Computed values

Sn15SiO32 [Fmmm] was studied in r2SCANh, where its volume equals 11.7 Å³/atom.
Within r²SCAN, ScRh2Tl [Fm-3m] is found to have a net moment of 0.00 μB/atom.
a (001)-oriented Bi2GaO5 surface [C2/c] was studied in r²SCAN, where its surface energy equals 0.54 J/m2.
Experiment gives K2ZnTe2 (Ibam) a band gap of 3.0 eV (powder, optical). K2ZnTe2 [Ibam] was studied in HSE06+D3, where its theoretical band gap equals 2.87 eV.
MgH2Se2O8 [P21/c] was studied in HSE06, where its theoretical band gap equals 5.79 eV.
Within r²SCAN, Zr3SiC [Cmcm] is found to have an energy of formation of -0.88 eV/atom.
Within r²SCAN, sulfur in an interstitial position in NaMg4P3 [R-3m] is found to have a binding energy of one added S atom of 0.02 eV, a volume that one added S atom takes up of 35.7 Å³ and a change of the cell's net moment with one S atom added of 0.00 μB.
Within r²SCAN, Lu3Ni6Si2 [Im-3m] is found to have a bulk modulus of 140 GPa.
Pd2CdAl [Fm-3m] was studied in r²SCAN, where its mean surface energy of the equilibrium shape equals 1.169 J/m², its flatness of the equilibrium shape equals 1, its elongation of the equilibrium shape equals 1, its sphericity of the equilibrium shape equals 0.92 and its formation energy of a 5 nm particle equals -0.468 eV per atom.
HgCd2Te3 [Cc] was studied in r2SCAN+rVV10, where its volume equals 34.6 Å³/atom.
Within r2SCAN+rVV10, AgTe2 [Pa-3] is found to have a net moment of 0.00 μB/atom.
CuHgInTe3 [C222] was studied in r2SCAN+rVV10, where its bulk modulus equals 49 GPa.
Measurements on CdSe (F-43m) find a Young's modulus of 53 GPa (film, on GaSb (211)B substrate, nanoindentation). Measurements on CdSe (P63mc) find a shear modulus of 15.29 GPa (polycrystal, 295 K, from pulse-echo speeds of sound). cubic cadmium selenide [F-43m] was studied in r2SCAN+rVV10, where its shear modulus equals 14 GPa and its Young's modulus equals 40 GPa.
Within r2SCAN+rVV10, a (001)-oriented orthorhombic lanthanum gallate surface [Pnma] is found to have a surface energy of 1.61 J/m2.
Mn2CoB2 [Cmmm] was studied in r²SCAN, where its largest atomic moment equals 2.72 μB, its magnetisation equals 1.76 T, its size of the spin polarisation at Fermi level equals 53 % and its lead of parallel spins over the best other order equals 52 meV per magnetic atom.
Within r2SCANh, Zn12TiSi5O24 [P1] is found to have a net moment of 0.00 μB/atom.
A neutral vacancy on the oxygen sublattice in La5Mo2O12 [C2/m] (O-rich) was studied in r²SCAN, where its defect formation energy equals 5.30 eV.
Within r²SCAN, FeCo2 [P-3m1] is found to have a net moment of 2.19 μB/atom.
Ta63SbN64 [Fm-3m] was studied in r²SCAN, where its net moment equals 0.00 μB/atom.
V3GeN [Cmcm] (non-spin-polarized) was studied in r²SCAN, where its theoretical band gap equals 0.00 eV.
PrNi2Sb2 [P4/nmm] was studied in r²SCAN (remark: 4f moments left out), where its net moment equals 0.00 μB/atom.
Within r2SCAN+rVV10, HfBe2 [P6/mmm] is found to have an energy of formation of -0.19 eV/atom.
Within r2SCAN+rVV10, a neutral vacancy on the bismuth sublattice in sodium hexafluorobismuthate (NaBiF6) [R-3] is found to have a change of the net moment by a vacancy of 1 μB.
W2Si [I4/mcm] (face: (1 1 0)) was studied in a learned potential, on slabs that it relaxed and DFT didn't, where its mean surface energy of the equilibrium shape, from slabs that a learned potential relaxed and DFT didn't equals 3.01 J/m², its share of the equilibrium shape on its main form of face, from slabs that a learned potential relaxed and DFT didn't equals 61.6 %, its flatness of the equilibrium shape, from slabs that a learned potential relaxed and DFT didn't equals 1.06, its elongation of the equilibrium shape, from slabs that a learned potential relaxed and DFT didn't equals 1, its sphericity of the equilibrium shape, from slabs that a learned potential relaxed and DFT didn't equals 0.96 and its share of the equilibrium shape on {110}, from slabs that a learned potential relaxed and DFT didn't equals 1 %.